Simulation summary

Q: What does SevenNet-0+D3(BJ) (machine-learned potential) give for CdZn3O4 (R-3m)?
A: The volume is 10.8 Å³/atom.

Task: estimate the r2SCAN result for trigonal Mg$_{4}$Nb$_{2}$O$_{9}$ (P321, No. 150) (ordered, space group P321, 8% unlike pairs).
Answer: volume 10.8 Å³/atom
When Mg4Nb2O9 (P-3c1) is measured, the volume is 10.79 Å³/atom (diffraction).

Q: What does r2SCAN give for hexagonal ZrCo$_{3}$B$_{2}$ (P6/mmm, No. 191)?
A: The density of states within about 0.2 eV of the Fermi level is 0.493 states/eV per atom.

Task: estimate the r2SCAN+D3(BJ) result for tetragonal carbon ditelluride (CTe$_{2}$) (P4$_{2}$/mnm, No. 136).
Answer: volume 36.4 Å³/atom

Task: estimate the N12 result for monoclinic Ag$_{2}$HgSnSTe$_{3}$ (Cc, No. 9).
Answer: volume 31.0 Å³/atom

Q: What does LDA give for cubic Ir$_{2}$HgGa (Fm$\bar{3}$m, No. 225) (remark: without LO-TO splitting)?
A: The highest zone-center phonon frequency is 179 cm-1.

Q: What does SCAN+rVV10 give for TiWMo2Co12 (P-6m2) (remark: doubtful: a missing or small moment may come from starting with too little spin, or none)?
A: The density of states within about 0.4 eV of the Fermi level is 0.821 states/eV per atom.

Q: What does PBEsol give for tetragonal CrAl$_{8}$ (I4/mmm, No. 139)?
A: The density of states within about 0.2 eV of the Fermi level is 0.532 states/eV per atom, the spin polarisation near the Fermi level is -1.55 % and the largest spin moment on one atom is 2.225 μB.